LiAg17In9Al9O36 (P3m1) by r²SCANh => formation energy from the elements -1.65 eV atom⁻¹
monoclinic Ba2HgI6 (P21/c) by r²SCAN+rVV10 => formation energy from the elements -1.49 eV atom⁻¹
α-cristobalite SiO2 (P41212) by HSE06 hybrid DFT => formation energy from the elements -2.93 eV atom⁻¹ [expt.: formation enthalpy -909 kJ/mol (α-cristobalite, 298 K)]
tetragonal Sc2Ir5B3 (P4/mbm), spin-restricted by r2SCAN meta-GGA => formation energy from the elements -0.72 eV atom⁻¹
monoclinic Na2ThSe3 (C2/m) by r²SCAN+rVV10 => formation energy from the elements -1.76 eV atom⁻¹
La2ZnBi4 (P-4m2) by r2SCAN meta-GGA => formation energy from the elements -0.77 eV atom⁻¹
triclinic La27Ir17Au (P1) by r2SCAN meta-GGA => formation energy from the elements -0.74 eV atom⁻¹
orthorhombic La5Pb4 (Pnma) by r²SCAN+rVV10 => formation energy from the elements -0.83 eV atom⁻¹ [expt.: formation enthalpy -621.3 kJ/mol (300 K, direct isoperibol calorimetry)]
cubic BaMg12Cd3Te16 (I-43m) by HSEsol => formation energy from the elements -0.95 eV atom⁻¹
B-Nb2O5 (C2/c) by HSE06 hybrid DFT => formation energy from the elements -2.73 eV atom⁻¹ [expt.: Nb2O5 (α, P2/m): formation enthalpy -1899.5 kJ/mol (298 K)]
triclinic Ni2Rh13 (P-1) by r2SCAN meta-GGA => formation energy from the elements 0.16 eV atom⁻¹
hexagonal ThHg2 (P63/mmc) by r2SCAN meta-GGA => formation energy from the elements -0.36 eV atom⁻¹
γ-Ba4Ta2O9 (P63/m) by r2SCAN meta-GGA => formation energy from the elements -3.24 eV atom⁻¹
rhombohedral BiTe7S16 (R-3m) by HSE06+D3 => formation energy from the elements 0.12 eV atom⁻¹
cubic Cu2HfIn (Fm-3m) by r2SCAN meta-GGA => formation energy from the elements -0.21 eV atom⁻¹
monoclinic Sr2GeO4 (P21/c) by r²SCANh => formation energy from the elements -2.75 eV atom⁻¹